Calculated properties

With the study of doping limits (r2SCAN, against HSE06's band edges), we obtain for β-VAgO<sub>3</sub> in Cm, No. 8 an n-type pinning energy below the CBM of 0.79 eV.

With RPBE, we obtain for the (103) Cu<sub>2</sub>LaGe<sub>2</sub> surface in I4/mmm, No. 139 (remark: on (103), next to Ge and La) a DFT-RPBE N<sub>2</sub> dissociation barrier relative to the adsorbed molecule of 2.68 eV, an activation barrier E<sub>a</sub> for dissociating gaseous N<sub>2</sub> on the surface, calculated with the RPBE functional of 2.55 eV and a RPBE transition-state energy for N<sub>2</sub> dissociation of 2.553 eV.

Calculations on Li at an interstitial site (Li<sub>i</sub>) in In<sub>2</sub>ZnGeN<sub>4</sub> in I-42m, No. 121 with r2SCAN (remark: may include the filling of a band) yield a binding energy for single-Li insertion of 0.25 eV and an intercalation voltage for one added Li atom of 0.25 V.

Calculations on the (20-1) Sr<sub>2</sub>LiGe<sub>2</sub> surface in C2/m, No. 12 with r2SCAN (remark: on (20−1), N next to Sr, H to Ge) yield a NH<sub>3</sub> dissociated-state energy with the fragments next to each other (r2SCAN meta-GGA) of -1.10 eV.

Calculations on Mo<sub>6</sub>YGd<sub>3</sub>O<sub>24</sub> in P1, No. 1 with HSE06 yield a theoretical energy gap of 4.68 eV.

Calculations on Pb3ZrTi2O9 in Pmm2 with G0W0 with spin-orbit coupling yield a theoretical energy gap of 3.74 eV.

Calculations on Mn<sub>12</sub>Lu<sub>2</sub>P<sub>7</sub> in P-6, No. 174 with r2SCAN yield a B<sub>0</sub> of 88 GPa.

With r2SCAN, we obtain for Gd<sub>2</sub>BaTe<sub>4</sub> in Pnma, No. 62 (remark: the magnetic order is undecided) a largest atomic magnetic moment of 7.03 μ_B, a μ<sub>0M</sub> of 0.00 T and a min(E<sub>non</sub>-FM) − E<sub>FM</sub> of -1 meV per magnetic atom.

With r2SCAN, we obtain for the (121) surface of BaPd3Sn in Imma a work function φ of 3.74 eV.

Calculations on MnPrO<sub>4</sub> in P2<sub>1</sub>/c, No. 14 with r2SCAN yield a B<sub>0</sub> of 111 GPa.

Calculations on OsMo<sub>2</sub>B<sub>2</sub> in Pnnm, No. 58 with r2SCAN yield a volume of 11.1 Å³ per atom.

With r2SCAN, we obtain for YLiRb<sub>2</sub>I<sub>6</sub> in Fm-3m, No. 225 a B<sub>0</sub> of 15 GPa.

Calculations on NiAg<sub>7</sub>Sb<sub>8</sub>S<sub>8</sub> in P1, No. 1 with r2SCAN+rVV10 yield a B<sub>0</sub> of 34 GPa.

Calculations on SnZnAg<sub>2</sub>SeS<sub>3</sub> in Cm, No. 8 with r2SCAN yield an ε<sub>elec</sub> from r2SCAN of 7.41.

With HSE06, we obtain for Cu<sub>4</sub>Na<sub>2</sub>S<sub>3</sub> in C2/m, No. 12 a theoretical energy gap of 0.78 eV.

With r2SCAN+rVV10, we obtain for Tb2Mg in I4/mmm a contribution of {001} to the surface area of the equilibrium crystal shape (ECS) of 13 %.

With r2SCAN, we obtain for MgHgSi2P4 in I-4 a volumetric mass density of 4.02 g/cm3, a signed distance to the hull of all other phases (positive above) of -6 meV/atom and a crystal binding energy relative to isolated atoms of 3.47 eV atom⁻¹.

Calculations on the (10-11) Ti<sub>2</sub>MnMgO<sub>6</sub> surface in R3, No. 146 with r2SCAN+U yield an energy change upon H<sub>2</sub>O adsorption on a metal or metalloid ion of -1.36 eV, an energy change upon NH<sub>3</sub> adsorption on a metal or metalloid ion of -1.36 eV and a relative energy of adsorption ΔE<sub>ad</sub>(H<sub>2</sub>O) − ΔE<sub>ad</sub>(NH<sub>3</sub>) at a surface metal or metalloid ion of 0.00 eV.

With r2SCAN+rVV10, we obtain for the (10-1) Bi<sub>4</sub>As<sub>3</sub>Te surface in Pm, No. 6 a surface energy per unit area of 0.39 J m-2.

With HSEsol, we obtain for ordered MgSe<sub>0.8</sub>S<sub>0.2</sub> in Immm, No. 71 a volume of 19.5 Å³ per atom.

With r2SCAN, for its lowest face, we obtain for SrNiZn in C2/m a specific surface energy of 0.51 J m-2 and a WF of 2.08 eV.

Calculations on the (201) ordered ZnSnAs<sub>1.5</sub>P<sub>0.5</sub> surface in C2, No. 5 with r2SCAN+rVV10 yield a surface energy per unit area of 0.92 J m-2.

Calculations on the (20-1) Zr<sub>8</sub>O<sub>3</sub>N surface in C2/m, No. 12 with r2SCAN yield a surface energy per unit area of 1.69 J m-2.

When Bi2GeTe4 (R-3m) is measured, the volume is 29.61 Å³/atom (diffraction). Calculations on Bi2GeTe4 in R3m with r2SCAN+rVV10 yield a volume of 32.6 Å³ per atom.

With r2SCAN, we obtain for Ag2Au2Zn in C2/c a volume of 16.7 Å³ per atom.

Calculations on half-Heusler FeTiSb with r2SCAN yield a magnetic moment per atom of 0.33 μB per atom.

With r2SCAN, we obtain for the (0001) Ga<sub>2</sub>Fe<sub>3</sub> surface in R-3m, No. 166 a surface energy per unit area of 1.36 J m-2.

Calculations on LaCa<sub>4</sub>Te<sub>5</sub> in I4/mmm, No. 139 with r2SCAN+rVV10 yield an elongation ratio of the Wulff shape of 1, a flatness of the crystal's equilibrium form of 1.06, an area-averaged γ of the equilibrium crystal shape (ECS) of 0.48 J m-2, a formation energy of a 5 nm nanoparticle of -1.747 eV atom⁻¹ and a Wulff shape sphericity Ψ of 0.81.

Calculations on the (001) Er<sub>3</sub>Dy<sub>2</sub>S<sub>7</sub> surface in C2/m, No. 12 with r2SCAN yield a r2SCAN E<sub>ads</sub>(H<sub>2</sub>, molecular) of -0.19 eV.

With r2SCAN, we obtain for In2Si2O7 in C2/m an elongation ratio of the Wulff shape of 1.12, a flatness of the crystal's equilibrium form of 1.28, a percentage of total facet area from the dominant form in the equilibrium morphology of 51 %, an area-averaged γ of the equilibrium crystal shape (ECS) of 1.187 J m-2, a formation energy of a 5 nm nanoparticle of -2.393 eV atom⁻¹ and a Wulff shape sphericity Ψ of 0.90.

With r2SCAN, we obtain for Rh<sub>3</sub>HfGe<sub>2</sub> in P6<sub>3</sub>/mmc, No. 194 a volumetric mass density of 11.56 g/cm3, a signed distance to the hull of all other phases (positive above) of 9 meV/atom, a crystal binding energy relative to isolated atoms of 5.86 eV atom⁻¹ and an electronic DOS g(E<sub>F</sub>) of 0.26 per eV per atom.

Calculations on HgCuF<sub>4</sub> in I4/mcm, No. 140 with HSE06 yield a theoretical minimum direct band gap of 3.86 eV.